Task: estimate the vdW-DF-cx result for LiVN₂ (space group I4̄2d, No. 122) (remark: without LO-TO splitting).
Answer: highest-frequency Γ mode without LO–TO splitting 898 cm-1

Task: estimate the DFT (PBEsol) result for InGeTe₂ (space group R3̄m, No. 166) ([11̄00] axis strained uniaxially by +1%) (remark: without LO-TO splitting).
Answer: highest-frequency Γ mode without LO–TO splitting 146 cm-1

Q: What does DFT (PBEsol) give for h-BN-type magnesia (remark: without LO-TO splitting)?
A: The highest-frequency Γ mode without LO–TO splitting is 538 cm-1.
In experiments on MgO (rocksalt, Fm-3m), the highest zone-centre phonon is 396 cm⁻¹ (single crystal, 300 K, infrared spectroscopic ellipsometry).

Q: What does r2SCAN meta-GGA give for Au3In (space group Pmmn) (+1.5% biaxial strain in the (001) plane, other dimensions held) (remark: without LO-TO splitting)?
A: The highest-frequency Γ mode without LO–TO splitting is 139 cm-1.

Q: What does PET-OMAD-S (machine-learned potential) give for CsRb3K2As2 (space group P3m1) (remark: without LO-TO splitting)?
A: The highest-frequency Γ mode without LO–TO splitting is 128 cm-1.

Q: What does r2SCAN meta-GGA give for RbNiH (space group Cmcm, No. 63) (remark: without LO-TO splitting)?
A: The highest-frequency Γ mode without LO–TO splitting is 1514 cm-1.

Q: What does HSE06 hybrid DFT give for Hf₄CuZn (space group P4/mmm, No. 123) (remark: without LO-TO splitting)?
A: The highest-frequency Γ mode without LO–TO splitting is 173 cm-1.

Q: What does PET-MAD-S 1.6+D3(BJ) (machine-learned potential) give for stannite Ag₂CdSnS₄ (remark: without LO-TO splitting)?
A: The highest-frequency Γ mode without LO–TO splitting is 329 cm-1.

Q: What does DFT (PBEsol) give for magnesium hafnate (space group R32, No. 155) (remark: without LO-TO splitting)?
A: The highest-frequency Γ mode without LO–TO splitting is 752 cm-1.

Q: What does r2SCAN meta-GGA give for Mg4STe3 (space group Cm) (+2% biaxial strain in the (001) plane) (remark: without LO-TO splitting)?
A: The highest-frequency Γ mode without LO–TO splitting is 314 cm-1.

Q: What does HSE06 hybrid DFT give for B1 cadmium(II) sulfide (biaxial ε_∥ = -0.5%, (110) plane) (remark: without LO-TO splitting)?
A: The highest-frequency Γ mode without LO–TO splitting is 138 cm-1.
Experimentally, CdS (F-43m) has a highest zone-centre phonon of 246 cm⁻¹ (film, 4.1 nm, 100 K, in situ resonant Raman).

Q: What does DFT (PBEsol) give for HfTiMoCu (space group P4mm) (remark: without LO-TO splitting)?
A: The highest-frequency Γ mode without LO–TO splitting is 277 cm-1.

Q: What does BLYP give for Ca₂AuO₂Br (space group R3̄m, No. 166) (remark: without LO-TO splitting)?
A: The highest-frequency Γ mode without LO–TO splitting is 540 cm-1.

Q: What does DFT (PBEsol) give for SrMgCd₂Zn₂ (space group P3̄m1, No. 164) (remark: without LO-TO splitting)?
A: The highest-frequency Γ mode without LO–TO splitting is 196 cm-1.

Q: What does DFT (PBEsol) give for rubidium tetrafluorozincate (space group I4/mmm, No. 139) (in the Rb₂CdF₄ lattice) (remark: doubtful: two programs disagree under PBEsol; without LO-TO splitting)?
A: The highest-frequency Γ mode without LO–TO splitting is 412 cm-1.

Q: What does rVV10 give for SnGe3Se3Te (space group Pm) (-2.4% biaxial strain in the (001) plane) (remark: without LO-TO splitting)?
A: The highest-frequency Γ mode without LO–TO splitting is 204 cm-1.